Calculated properties

Li2Pd (P6/mmm) was studied in DFT (PBE), where its volume equals 14.1 Å³ per atom. Experiment gives it a volume of 14.02 Å³/atom (diffraction).

A sheet of HfSeTe (both in-plane lattice constants changed by +3%) was studied in DFT (r2SCAN) (remark: doubtful), where its electron affinity equals 4.60 eV.

hcp Ni (P63/mmc) was studied in DFT (PBEsol), where its lowest optical phonon at the zone centre (negative if imaginary) equals 141.4 cm⁻¹.

Within DFT (r2SCAN), ordered Hf0.25Zr0.5Ti0.25O2 (I-42m) (uniaxial strain ∥ [110]: +1%) is found to have a mean transverse strain of -0.526 %.

Within DFT-LDA, a sheet of TaS2 (both in-plane lattice constants changed by +3.2%) is found to have a lowest optical phonon at the zone centre (negative if imaginary) of 207.2 cm⁻¹.

Within DFT (r2SCAN), CdHg3Zn2Se6 (P3m1) is found to have a density of 6.714 g/cm³, a mean distance to the nearest neighbour of 2.565 Å, a lattice constant a of 4.231 Å, a lattice constant c of 21.04 Å and a mean distance from the Se site to its 4 nearest neighbours of 2.607 Å.

Within GFN1-xTB (tight binding), W2SSe3 (P3m1) (+0.75% uniaxial strain along [1-100]) is found to have a volume of 18.4 Å³ per atom.

Within PET-OMat-S (machine-learned potential), Ni3Au3Sn2 (Pmm2) is found to have an energy of formation of -0.01 eV per atom.